OFR2 run on tetragonal MgTi₂Pt₂ (space group P4/mbm) (remark: doubtful: it includes the strain energy of another functional's geometry) finished: formation energy per atom = -0.8 eV/atom
PBEsol run on trigonal Hf₃ZrTaS₁₀ (space group P3m1), neutral S vacancy (V_S) (site 4 of 10), cell size N_atoms = 45 finished: D(E) averaged from about 0.4 eV below to about 0.4 eV above EF = 0.214 states/eV per atom
optB88-vdW run on Mg6Pd2Cu (space group P-3m1), (11-20) surface, 9.1 Å film (remark: doubtful) finished: D(E) averaged from about 0.2 eV below to about 0.2 eV above EF = 0.382 states/eV per atom
MACE-MPA-0 (machine-learned potential) run on CrMnNi4 (space group Amm2) finished: V/N = 11 Å³/atom
LAK run on (100)-oriented orthorhombic Sr₂HfTe₄ surface (space group Pbam), 8.2 Å slab finished: ionization potential = 4.8 eV
HISS run on roquesite (CuInS₂), W dopant on an In site (W_In), site fraction 1/10 finished: calculated energy of the lowest unoccupied state relative to the highest occupied state = 0.944 eV, net spin magnetization integrated over the cell = 1 μ_B, maximum local spin moment = 0.629 μ_B
HSE06 run on monoclinic Ba₆PtS₅ (space group C2/m) finished: formation energy per atom = -2.0 eV/atom
LDA run on hexagonal SrAuAs (space group P6₃/mmc), Ge dopant on an As site (Ge_As), site fraction 1/8 (remark: doubtful) finished: net spin magnetization integrated over the cell = 0.014 μ_B, maximum local spin moment = 0.001 μ_B
r2SCAN run on (001)-oriented orthorhombic Pd₂In surface (space group Pnma), 4.1 Å slab finished: work function Φ = 4.5 eV
r2SCAN run on LiInI4O12, Ti substituting for I (site 2 of 2) in a sheet, 1 in 8 (remark: doubtful) finished: ionization potential = 7.3 eV
PBEsol+DMFT run on cubic Mn₂CoGe (space group F4̄3m) finished: max. long-lived d moment (PM state) = 3.321 μ_B, largest unscreened (instantaneous) d-shell local moment = 3.525 μ_B
r2SCAN run on rhombohedral Sb₄Te₃ (space group R3̄m), Mn dopant on a Sb site (Mn_Sb) (6-fold site), site fraction 1/28 finished: substitution energy E_sub = -1.0 eV
r2SCAN run on rhombohedral Ca₄Pt₃ (space group R3̄m) finished: V/N = 24 Å³/atom
SevenNet-0 (machine-learned potential) run on Sr2Zn4InAl3 (space group P-4m2), neutral Al interstitial, 30-atom cell, from the pure elements finished: E_f = 1.0 eV
optB88-vdW run on rhombohedral ordered InTe₀.₅Se₀.₅ (space group R3̄m), P dopant on a Se site (P_Se), site fraction 1/7 (remark: doubtful: it includes the strain energy of another functional's geometry) finished: substitution energy E_sub = 0.8 eV
WC run on Ir3InAl2 (space group P4/mmm), (110) surface, 4.2 Å film finished: D(E) averaged from about 0.2 eV below to about 0.2 eV above EF = 0.830 states/eV per atom
HSE06 run on Ta2N (space group P-31m), Co substituting for Ta, 1 in 18 finished: substitution energy E_sub = 2.1 eV
rMS-RPBEl run on monoclinic Ag₂AlGaS₄ (space group C2) (remark: doubtful: it includes the strain energy of another functional's geometry) finished: energy relative to the composition-weighted average of AgGaS₂ and AgAlS₂ in their I4̄2d forms = 1.534 meV/atom
PET-OMat-S (machine-learned potential) run on HfMo2N3 (space group P6322) finished: V/N = 11 Å³/atom
PET-OMat-S (machine-learned potential) run on hexagonal Sc₃GeN₂ (space group P6₃/mmc), neutral interstitial N (Nᵢ), 36-atom host supercell, chemical potentials taken from the elemental phases finished: E_f = 0.1 eV
r2SCAN+D3(BJ)-ATM run on hexagonal HfCu₂Al (space group P6₃/mmc), neutral Al antisite on the Hf site (Al_Hf), 32-atom host supercell, chemical potentials taken from the elemental phases finished: E_f = 1.4 eV
HISS run on (100)-oriented tetragonal SrZn₂P₂ surface (space group I4/mmm), 11.7 Å slab finished: calculated lowest direct band-gap energy E_dir = 0.797 eV [measured: bulk SrZn2P2 (P-3m1): smallest direct gap = 1.89 eV (powder, diffuse reflectance)]
r2SCAN+SOC run on monoclinic ordered Mg₀.₂Hg₀.₈Te (space group Cm), Ga dopant on a Hg site (Ga_Hg) (site 3 of 4), site fraction 1/12 (remark: doubtful: it includes the strain energy of another functional's geometry) finished: substitution energy E_sub = 0.2 eV
PBEsol run on trigonal Mg₃Y₃IrPt₂ (space group P31m), neutral interstitial Ir (Irᵢ), cell size N_atoms = 27 finished: D(E) averaged from about 0.4 eV below to about 0.4 eV above EF = 0.596 states/eV per atom
OFR2 run on monoclinic SrPdIn₄ (space group P2₁/m) finished: D(E) averaged from about 0.4 eV below to about 0.4 eV above EF = 0.394 states/eV per atom
HSE06 run on Ba2In2Bi2P (space group C2/m) finished: D(E) averaged from about 0.4 eV below to about 0.4 eV above EF = 0.261 states/eV per atom
HSE06 run on TiPt5P (space group P4/mmm), Te substituting for P, 1 in 4 finished: substitution energy E_sub = 2.6 eV
HSE06 run on (010)-oriented monoclinic Sc₆SiS₅ surface (space group C2/m), 16.5 Å slab (remark: doubtful: it includes the strain energy of another functional's geometry) finished: specific surface energy = 1.0 J m-2
r2SCAN run on KTaN2 (space group I-42d), neutral Ta vacancy, 32-atom cell finished: net spin magnetization integrated over the cell = 5 μ_B, maximum local spin moment = 0.766 μ_B
LDA run on orthorhombic SrInP (space group Pnma) finished: formation energy per atom = -0.8 eV/atom
r2SCAN run on Ru4FeIr4 (space group I4/mmm) (remark: doubtful) finished: elastic constant C44 = 234.6 GPa, νH = 0.253, longitudinal wave velocity of the polycrystalline aggregate = 5.864 km/s, polycrystalline transverse sound velocity = 3.373 km/s, Debye temperature from elastic wave velocities = 466.0 K
HSE06 run on tetragonal CuGaBr₄ (space group I4̄), Cl dopant on a Br site (Cl_Br), site fraction 1/20 finished: a = 6.085 Å, unit-cell parameter c = 10.52 Å, average bond length at the dopant site (2 nearest neighbors) = 2.290 Å, ΔV/V (per-atom volumes) = -0.359 %